Calculated properties

B₂AsSb [#160] | rSCAN | calculated smallest valence-to-conduction band gap at the same k-point 1.585 eV
In3AlN4 [P3m1] | DFT (PBEsol) | calculated smallest valence-to-conduction band gap at the same k-point 0.224 eV
orthorhombic MgGeN2 [Pna21] | DFT-LDA | calculated smallest valence-to-conduction band gap at the same k-point 2.686 eV [measured: MgGeN2 (Pna21): band gap = 4.28 eV (film, optical transmittance)]
antifluorite potassium hexabromoplatinate(IV), (111) facet, 12.2 Å film | PW91 | calculated smallest valence-to-conduction band gap at the same k-point 1.321 eV
Bi₂InSbTe₆ [#8], 2D slab, 1 layer | HSE06 hybrid DFT | calculated smallest valence-to-conduction band gap at the same k-point 1.334 eV
Na3As-type rubidium antimonide | r2SCAN+D4 | calculated smallest valence-to-conduction band gap at the same k-point 0.621 eV [measured: Rb3Sb (cubic, Li3Bi type, Fm-3m): band gap = 1.0 eV (p-type)]
MoSSe [C2/m], sheet, 1 layer | HSE06@PBE | calculated smallest valence-to-conduction band gap at the same k-point 2.251 eV
hafnium tin oxide (HfSnO₄) [#65], (100) facet, 10.1 Å film | HSE06@PBE | calculated smallest valence-to-conduction band gap at the same k-point 2.936 eV
magnesium mercury zinc selenide (Mg₂HgZnSe₄) [#8], (010) facet, 6.3 Å film | DFT (PBEsol) | calculated smallest valence-to-conduction band gap at the same k-point 1.978 eV
(101)-oriented rutile-type silica surface, 4.5 Å film | PBE+D4 | calculated smallest valence-to-conduction band gap at the same k-point 5.706 eV [measured: bulk SiO2 (P42/mnm): optical gap = 8.75 eV (single crystal, 290 K, optical absorption threshold)]
(010)-oriented Ga₂AlAs₂Sb surface [#44], 10.3 Å film | HSEsol | calculated smallest valence-to-conduction band gap at the same k-point 1.554 eV
1T-hafnium diselenide, 2D slab, 4 layers | HSE06 hybrid DFT | calculated smallest valence-to-conduction band gap at the same k-point 2.169 eV [measured: bulk HfSe2 (1T, P-3m1): smallest direct gap = 2.02 eV (reflectivity)]
(010)-oriented Sc₂TiSiO₇ surface [#8], 8.7 Å film | HSE06 hybrid DFT | calculated smallest valence-to-conduction band gap at the same k-point 5.658 eV
zinc-blende InP [F-43m], (110) surface, 12.6 Å film | HSE06@PBE | calculated smallest valence-to-conduction band gap at the same k-point 1.599 eV [measured: bulk InP (F-43m): band gap = 1.34 eV (298 K)]
ordered In₀.₅Ga₀.₅Se [#8], 2D slab, 3 layers | r2SCAN+D3(BJ) | calculated smallest valence-to-conduction band gap at the same k-point 1.982 eV
Hf3ZrS5Se3 [Pm], sheet, 2 layers | HSE06@PBE | calculated smallest valence-to-conduction band gap at the same k-point 1.675 eV